{"formula": "CaZrSeO₆", "sg": "P312, trigonal", "case": "-0.8% isotropic strain within the (112̄0) plane", "xc": "hybrid DFT (HSE06)", "mean electron mass [electron masses]": 0.56}
{"formula": "Zr₃Si₅C₆Ge₂", "sg": "P3m1, trigonal", "xc": "r²SCAN+rVV10", "energy of formation [eV per atom]": -0.04}
{"formula": "CuBGeS4", "sg": "I-4", "xc": "DFT-PBEsol", "shear modulus (Hill average) [GPa]": 37.26, "Young's modulus (Hill average) [GPa]": 94.49, "elastic constant C11 [GPa]": 102.7, "elastic constant C12 [GPa]": 33.97, "elastic constant C13 [GPa]": 60.23}
{"formula": "C17H22O5S", "sg": "P1", "case": "at 1.5 GPa", "xc": "PET-OMat-S+D3(BJ) (machine-learned potential)", "volume [Å³ per atom]": 8.2, "experimental value": "C17H22O5S (P1) at ambient pressure: volume 9.11 Å³/atom (100 K, diffraction)"}
{"formula": "M-niobium pentoxide", "case": "+2% axial strain in the [110] direction", "xc": "hybrid DFT (HSE06)", "computed band gap [eV]": 3.27, "experimental value": "unstrained Nb2O5 (phase not stated): band gap 3.48 eV"}
{"formula": "SrFe₂Se₄", "sg": "I4/m, tetragonal", "case": "+1.6% isotropic strain within the (001) plane", "xc": "SevenNet-0 (machine-learned potential)", "energy relative to the unstrained cell [meV/atom]": 1.802, "mean in-plane stress, positive in tension [GPa]": 0.721}
{"formula": "C₃Br₆", "sg": "P1̄, triclinic", "xc": "SOGGA", "remark": "doubtful", "hole mass (harmonic mean over directions) [m_e]": 2.298}
{"formula": "Ag₄MoTe₄", "sg": "I4̄2m, tetragonal", "xc": "PET-OMat-S (machine-learned potential)", "elastic constant C44 [GPa]": 9.70, "Poisson's ratio (Hill average)": 0.377, "longitudinal speed of sound in a polycrystal [km/s]": 2.655, "transverse speed of sound in a polycrystal [km/s]": 1.182, "elastic Debye temperature [K]": 127.4}
{"formula": "akimotoite (magnesium metasilicate)", "case": "-4.5% axial strain in the [11̄00] direction", "xc": "GLLB-SC", "hole mass (harmonic mean over directions) [m_e]": 1.575}
{"formula": "Ti₆C₃N₂", "sg": "C2/m, monoclinic", "case": "-1% isotropic strain within the (010) plane", "xc": "optPBE-vdW", "volume [Å³ per atom]": 10.8}
{"formula": "Ba₂MgAgAl₄", "sg": "C2/m, monoclinic", "case": "+0.8% axial strain in the [010] direction", "xc": "TM", "density of states within about 0.2 eV of the Fermi level [states/eV per atom]": 0.698}
{"formula": "Hg₂ZnSe₃", "sg": "P3̄m1, trigonal", "xc": "PET-OMAD-S (machine-learned potential)", "remark": "without LO-TO splitting", "top optical phonon [cm⁻¹]": 152}